At the HISS level, the tetragonal Nb4WSi3 (101) surface (No. 140) (9.0 Å film) shows an E_vac − EF of 4.11 eV.
At the LDA level, the orthorhombic IrRh (110) surface (No. 59) (11.0 Å film) shows an E_vac − EF of 5.65 eV.
At the LDA level, Pt6In8Si (R-3) (remark: doubtful: it includes the strain energy of another functional's geometry) shows an enthalpy of formation of -0.49 eV atom⁻¹.
At the BLYP+D3(BJ) level, a gold-for-tin substitution (Au_Sn) in Ruddlesden-Popper Ba2SnO4 (No. 139) (1 in 5) shows a theoretical largest energy gap near the Fermi level of 1.237 eV and a theoretical highest occupied to lowest unoccupied eigenvalue gap of 0.144 eV.
According to HSE06, neutral germanium on the boron site (Ge_B) in tetragonal Cr5B2Ge (No. 140) (32-atom cell) has a DOS near EF (about ±0.4 eV) of 0.586 states/eV per atom.
According to HSE06, the tetragonal ScCo4Sn2Ge4 (001) surface (No. 121) (8.3 Å film) (remark: doubtful: it includes the strain energy of another functional's geometry) has a surface energy σ of 1.44 J/m^2.
According to r2SCAN, trigonal Cs2LiIrBr6 (No. 164) has a volume of 32.0 A^3/atom.
According to PBEsol, neutral zinc on the chromium site (Zn_Cr) in tetragonal CrIr2Zn (No. 123) (32-atom cell) has a DOS near EF (about ±0.4 eV) of 0.724 states/eV per atom.
According to PBEsol+D3, a neutral Sb vacancy (next to 1 Al and 3 In) in In3AlAs2Sb2 (P1) (32-atom cell, from the pure elements) (remark: doubtful: it includes the strain energy of another functional's geometry) has a formation energy of 2.48 eV.
According to PBEsol, tetragonal InBi (No. 129) has a volume of 29.3 A^3/atom. Experimentally, it has a volume of 29.88 Å³/atom (diffraction).
According to LDA, the (10-10) surface of CsK2At3 (P-3m1) (13.5 Å film) has an E_vac − E_CBM of 2.64 eV.
According to HSE06, the tetragonal GeSc2Te4 (100) surface (No. 119) (8.7 Å film) has an average distance from each atom to its closest neighbor of 2.799 Å, a film thickness (nucleus to nucleus) of 6.900 Å and a shortest interatomic distance d_min of 2.689 Å.
According to HISS, PbFCl-type CaHCl has a theoretical largest energy gap near the Fermi level of 5.569 eV and a theoretical highest occupied to lowest unoccupied eigenvalue gap of 5.569 eV.
According to r2SCAN+D3(BJ)-ATM, a neutral Cu interstitial in ZrVO4 (P2/c) (24-atom cell, from the pure elements) (remark: doubtful: it includes the strain energy of another functional's geometry) has a formation energy of 3.14 eV.
At the HSE06 level, substitutional titanium (Ti_Ge) in trigonal Ge (No. 164) (1 in 36) (remark: doubtful) shows a substitution energy of 1.42 eV.
According to HSE06, triclinic CuAg3Ge2S6 (No. 1) has an excess enthalpy over a mechanical mixture of Cc Cu2GeS3 and Cc Ag2GeS3 of 6.458 meV per atom.